DFT results

## ordered Ta₀.₇₅Nb₀.₂₅C in C2/m, monoclinic, -0.5% uniaxial deformation along [001]
r2SCAN results
lattice constant a: 10.50 Å
lattice constant b: 3.164 Å
lattice constant c: 5.450 Å
density: 12.73 g/cm³
mean distance to the nearest neighbour: 2.226 Å
shortest distance from Nb to its first shell of neighbours: 2.245 Å

## Ba₂ZrSnO₆ in P4/mmm, tetragonal, -1.5% uniaxial deformation along [001]
PET-MAD-S 1.6 (machine-learned potential) results
energy relative to the unstrained cell: 3.036 meV/atom
uniaxial stress, positive in tension: -4.510 GPa

## NaTlCl3 in Fm-3m
LDA results
lowest optical phonon at the zone centre (negative if imaginary): -98.21 cm⁻¹

## Ta3Co8Al in R3m
PBEsol results
formation energy: -0.3 eV/atom

## KSrNb₂O₆ in P4/mmm, tetragonal
MACE-MPA-0 (machine-learned potential) results
formation energy: -2.8 eV/atom

## VTaC2 in P-6m2
MS2 results
volume: 10 Å³/atom

## W₃SeO₁₂ in Pmm2, orthorhombic
PBE results
formation energy: -1.6 eV/atom

## ScInAl₂O₆ in P3̄m1, trigonal, +1% uniaxial deformation along [112̄0]
PBEsol results
theoretical smallest direct gap: 3.067 eV

## PbZnO₂ in P4/nmm, tetragonal, +3% (001) biaxial strain, out-of-plane dimension fixed
r2SCAN results
theoretical band gap: 0.7 eV

## zinc-blende AlP in F-43m
PBE results
volume: 21 Å³/atom

## α-PbO2-type TiO₂, +0.8% uniaxial deformation along [001]
GFN1-xTB (tight binding) results
volume: 9 Å³/atom
measured: unstrained TiO2 (P42/mnm): volume = 10.39 Å³/atom (300 K, diffraction)

## B2 CoGa
PBE results
magnetic moment: 0.0 μB/atom

## Ag₂B in P4₂/mnm, tetragonal
PBE+D3(BJ) results
density of states within about 0.2 eV of the Fermi level: 0.370 states/eV per atom

## Mn₂SbPb in P6̄m2, hexagonal, under biaxial strain of +1% in the (0001) plane
PET-OMat-S (machine-learned potential) results
energy relative to the unstrained cell: 1.546 meV/atom
mean in-plane stress, positive in tension: 1.174 GPa

## ZrSe₂, sheet
PBE results
ionization potential: 5.6 eV

## Zn₃SSeTe in Imm2, orthorhombic
PBE results
electron effective mass: 0.10 m_e